RbSbF6 (#148)
functional: hybrid DFT (HSE06)
calculated Eg (direct): 8.091 eV

γ-InSe, -3% [1-100] uniaxial strain, lateral dimensions fixed
functional: rVV10
lowest Γ-point phonon frequency excluding acoustic modes (imaginary reported as negative): 37.81 1/cm

HgTe (#216), biaxial ε∥ = -4.5%, (001) plane
functional: DFT (LDA)
remark: without LO-TO splitting
maximum zone-center phonon frequency (no LO-TO splitting): 133 1/cm
lab value: HgTe (zinc blende, F-43m): highest zone-centre phonon 116 cm⁻¹ (film, 1.5 K, resonant Raman scattering)

InGa3SbAs3 (Pm)
functional: DFT (r2SCAN)
remark: doubtful: the gap is so narrow that the bands may be inverted
effective mass of electrons: 0.03 m_e

Pd4Cu2InSn (#65)
functional: SevenNet-0 (machine-learned potential)
isotropic aggregate VS: 1.580 km/s
elastic Debye temperature θD: 213.0 K

Sc2TiAlN (#123)
functional: MACE-MPA-0 (machine-learned potential)
lowest Γ-point phonon frequency excluding acoustic modes (imaginary reported as negative): 158.6 1/cm

Rb2MgGeTe4 (#121), +1.6% (100) biaxial strain, out-of-plane dimension fixed
functional: DFT (LDA)
E_strained − E_unstrained: 2.856 meV per atom
⟨σ∥⟩ (tension positive): 0.840 GPa

Cu2MnZrTe4 (#42)
functional: PBEsol+DMFT
largest lasting magnetic moment of any d shell in the paramagnetic regime: 4.762 μ_B
largest equal-time local magnetic moment of any d shell: 4.789 μ_B

Mg3ZnSe4 (P-43m)
functional: DFT (r2SCAN)
density ρ: 3.727 g cm⁻³
average nearest-neighbour interatomic distance: 2.511 angstrom
unit-cell parameter a: 5.871 angstrom
average Mg-site bond length (4 nearest neighbors): 2.564 angstrom

HfSnS4 (#65)
functional: hybrid DFT (HSE06)
remark: doubtful: it includes the strain energy of another functional's geometry
enthalpy of formation: -0.92 eV per atom

ZrNbMo (#107)
functional: DFT (r2SCAN)
mean density of states in a window of roughly ±0.2 eV centred on EF: 1.151 states/eV per atom
avg. Fermi velocity vF: 3.388 10⁵ m/s
direction-averaged ωp: 5.138 eV
ħω_p,ab: 5.599 eV
ħω_p,c: 4.061 eV
direction-averaged ρλ: 8.226 10⁻¹⁶ Ω m²

ZrPt3Si2 (P6/mmm), on the lattice of ZrCo3Si2
functional: HISS
mean density of states in a window of roughly ±0.2 eV centred on EF: 0.314 states/eV per atom